First-principles data

Ba8Zr3Ta4O24 (Cmmm, orthorhombic)
functional: DFT-HSE06
calculated energy gap: 4.09 eV

KAgZnSiO4 (Pc, monoclinic)
functional: DFT-HSE06
calculated energy gap: 3.34 eV

Nd2SmTaN4 (C2/c, monoclinic)
functional: DFT-PBEsol
remark: 4f levels left out
calculated energy gap: 0.00 eV

NaBaZrSbO6 (P4/nmm, tetragonal)
functional: HSEsol
calculated energy gap: 5.51 eV

Cd8Sb2Te5 (C2/c)
functional: G0W0 with spin-orbit coupling
calculated energy gap: 0.79 eV

KBe6I13 (R-3, rhombohedral)
functional: DFT-HSE06
calculated energy gap: 3.69 eV

Pt2Ga3 (R-3m, rhombohedral)
functional: r2SCAN+rVV10
calculated energy gap: 0.00 eV

lutetium oxide fluoride (LuOF) (R-3m, rhombohedral)
functional: DFT-HSE06
calculated energy gap: 6.94 eV

Ti5B2C3 (Cmmm, orthorhombic)
functional: DFT-r2SCAN
calculated energy gap: 0.00 eV

CdZn3Se4 (I-42m, tetragonal)
functional: DFT-HSE06
calculated energy gap: 2.16 eV
expt.: CdZn3Se4 (alloy, F-43m): band gap = 2.46 eV (film, 15 K, photoluminescence)

CaBi2O4 (C2/m)
functional: G0W0 with spin-orbit coupling
calculated energy gap: 3.17 eV

TlCuZn6Be6S14 (R3, rhombohedral)
functional: r2SCANh
calculated energy gap: 1.79 eV

PbMgTeO6 (P4_2nm, tetragonal)
functional: DFT-r2SCAN
calculated energy gap: 0.94 eV

Mn2AlSi2 (C2/m, monoclinic)
functional: DFT-HSE06
calculated energy gap: 0.00 eV

Lu2CrO6 (I-42m)
functional: DFT-HSE06
calculated energy gap: 3.55 eV

1T'-TaTe2 (C2/m)
functional: rev-vdW-DF2
calculated energy gap: 0.00 eV
expt.: band gap = 0 eV (metallic, no gap)

TaAsO5 (Ama2, orthorhombic)
functional: DFT-r2SCAN
calculated energy gap: 3.99 eV

HgZr(BO3)2 (R-3)
functional: DFT-HSE06
calculated energy gap: 4.09 eV

K2Zr2SnO7 (Pnma, orthorhombic)
functional: DFT-r2SCAN
calculated energy gap: 3.83 eV

Ni10Zn8PbBi2 (I4/mmm, tetragonal)
functional: DFT-r2SCAN
calculated energy gap: 0.00 eV

Rb3La2V3O12 (C2/c, monoclinic)
functional: G0W0 with spin-orbit coupling
calculated energy gap: 6.16 eV

Rb2RuBr6 (Fm-3m, cubic)
functional: DFT-HSE06
calculated energy gap: 1.59 eV

Ca2C (P4_2/mnm, tetragonal)
functional: DFT-r2SCAN
calculated energy gap: 0.00 eV

TlYTeSe (R3m, rhombohedral)
functional: DFT-HSE06
calculated energy gap: 1.40 eV